First-principles data

rVV10 gives C12H32N2O9 (C2) (remark: doubtful) a cell volume per atom of 7.9 Å³/atom. Measurements on it find a volume of 8.25 Å³/atom (120 K, diffraction).

BEEF-vdW gives Ag7Si2 (P-3m1) a cell volume per atom of 17.8 Å³/atom.

PBEsol+D3(BJ) gives NpSi3 (P4/mmm) a cell volume per atom of 14.8 Å³/atom.

rMS-RPBEl predicts that TiSi (Pm-3m) has a cell volume per atom of 15.1 Å³/atom.

DFT-r2SCAN gives WO3 (P21/c) a cell volume per atom of 13.3 Å³/atom. As measured, WO3 (P4/nmm) has a volume of 13.83 Å³/atom (diffraction).

DFT-PBEsol predicts that ZrTiS4 (C2/m) has a cell volume per atom of 21.1 Å³/atom.

vdW-DF2 predicts that Cu4LiAl (C2/m) (uniaxial strain ε = +1% along [001]) has a cell volume per atom of 13.6 Å³/atom.

DFT-r2SCAN gives FeIn2S4 (I-4) (-1.5% biaxial strain in the (110) plane) a cell volume per atom of 23.9 Å³/atom.

Stillinger-Weber (force field) predicts that HgZnSSe (P63mc) has a cell volume per atom of 24.0 Å³/atom.

r2SCAN+D3(BJ) gives HfTa2Pt2S10 (C2/m) a cell volume per atom of 20.0 Å³/atom.

rVV10 predicts that C4H10N2O4 (Pccn) has a cell volume per atom of 8.5 Å³/atom. When it is measured, the volume is 8.60 Å³/atom (293 K, diffraction).

MACE-MPA-0 (machine-learned potential) predicts that Ga2SbB2As5 (Imm2) has a cell volume per atom of 20.4 Å³/atom.

DFT-PBEsol gives SrPd4O8 (R-3m) (under biaxial strain of -3% in the (0001) plane) a cell volume per atom of 14.4 Å³/atom.

DFT-r2SCAN gives TaNbW4 (C2/m) a cell volume per atom of 16.5 Å³/atom.

DFT-PBEsol predicts that Ag4Cl2IBr (I-4) has a cell volume per atom of 28.3 Å³/atom.

OFR2 gives Ge4STe3 (R3m) a cell volume per atom of 25.5 Å³/atom.

r2SCAN+SOC predicts that MoNb2Si3Ge3 (C2) has a cell volume per atom of 15.0 Å³/atom.

r2SCAN+D4 predicts that NaHSe (P4/nmm) has a cell volume per atom of 21.2 Å³/atom.

DFT-r2SCAN gives Mg3Au2Zn (Cmmm) a cell volume per atom of 17.3 Å³/atom.

DFT-PBEsol gives vacancy-ordered double perovskite Cs2TeBr6 (uniaxial strain ε = +1.5% along [001]) a cell volume per atom of 35.9 Å³/atom. Experiment gives unstrained Cs2TeBr6 (Fm-3m) a volume of 35.85 Å³/atom (diffraction).

CHGNet 0.3.0 (machine-learned potential) predicts that NbNi2 (P63/mmc) (under biaxial strain of -3% in the (0001) plane) has a cell volume per atom of 12.8 Å³/atom.

GAM predicts that ZrMoSi (Pnma) has a cell volume per atom of 16.3 Å³/atom.

DFT-PBEsol predicts that BePbHgSe3 (Cm) has a cell volume per atom of 26.4 Å³/atom.

DFT-PBEsol predicts that Ag7In2 (P-3m1) has a cell volume per atom of 17.7 Å³/atom.